InBiSb2Se2Te4 [Pm, No. 6] by GGA-PBE => cell volume per atom 33.3 Å³/atom
CaF2-type CoSi2 by SevenNet-l3i5 (machine-learned potential) => cell volume per atom 12.9 Å³/atom; vs lab value: volume = 12.87 Å³/atom (diffraction)
TaMo4 [Fmmm, No. 69] by SevenNet-l3i5 (machine-learned potential) => cell volume per atom 16.3 Å³/atom
Fe2AlB2 [Cmmm, No. 65] by GGA-PBEsol => cell volume per atom 9.0 Å³/atom; vs lab value: volume = 9.28 Å³/atom (diffraction)
SrBiO2I [Cmcm, No. 63] by MACE-MPA-0 (machine-learned potential) => cell volume per atom 24.2 Å³/atom; vs lab value: volume = 22.80 Å³/atom (diffraction)
HfSn5C6 [P31m, No. 157] by GGA-PBE => cell volume per atom 16.4 Å³/atom
HfTi3Si2Ge2 [Fmmm, No. 69] by GGA-PBE => cell volume per atom 16.3 Å³/atom
GaSb by GGA-PBEsol => cell volume per atom 28.5 Å³/atom
Al6P3SbAs2 [Pm, No. 6] by r²SCAN => cell volume per atom 22.6 Å³/atom
Zr3TaC4 [Pm-3m, No. 221] by GGA-PBEsol => cell volume per atom 12.2 Å³/atom
luzonite-type In3GaAs4 [P-43m, No. 215] by DFT-LDA => cell volume per atom 25.9 Å³/atom
SnSSe [P2_1/m, No. 11] by PBE+D3(BJ) => cell volume per atom 24.1 Å³/atom